DFT results

| Crystal | Symmetry | System | Method | Result | expt. |
|---|---|---|---|---|---|
| Cu2NiF6 | P42/mnm | - | PBE+U | E_form -1.98 eV/atom | - |
| orthorhombic GaIn₄Sb₅ | Imm2 | uniaxially strained by -2.4% along [001] | GGA-PBE | strain energy 2.308 meV atom⁻¹; uniaxial normal stress (compression negative) -0.858 GPa | - |
| monoclinic MoS₃Ti | P2₁/m | -0.75% biaxial strain parallel to (001) | r²SCAN | largest Mo–ligand distance in the first coordination shell 2.782 Å; lattice strain perpendicular to the (001) planes 0.448 % | - |
| PtNi3GeSi3 | Pm | -3% uniaxial strain along [001] | GGA-PBE | cell volume per atom 13.3 Å3/atom | - |
| tetragonal O₃SrTi | P4mm | at 1.5 GPa | GGA-PBE | relative permittivity ε_r (electronic contribution, averaged over directions) 6.177; long-wavelength index of refraction (isotropic average) 2.485; refractive index difference n_e − n_o -0.008 | O3SrTi (Pm-3m) at ambient pressure: refractive index = 2.409 (single crystal, at 589 nm); O3SrTi (perovskite, Pm-3m) at ambient pressure: electronic permittivity = 5.2; O3SrTi (phase not stated) at ambient pressure: size of the birefringence = 0.001 (single crystal, 99% 18O-substituted, ferroelectric, approximate low-temperature maximum, zero field, rotating analyzer) |
| trigonal In₄SSe₃ | P3̄m1 | P3̄m1-type order, 17% pairs of dissimilar atoms | PBEsol+D3 | effective mass of electrons 0.09 m_0 | - |
| wurtzite GaP | P63mc | - | PBEsol+D3(BJ) | computed energy gap 1.36 eV | GaP (P63mc): band gap = 2.19 eV (nanostructure, film, 10 K, photoluminescence excitation) |
| trigonal AlCuNi | P3m1 | - | GGA-PBEsol | density 6.846 g/cm3; nearest-neighbor distance averaged over all atoms 2.458 Å; lattice parameter a 2.648 Å; cell length c 5.959 Å; avg. NN distance at the Ni site (12 neighbors) 2.560 Å | - |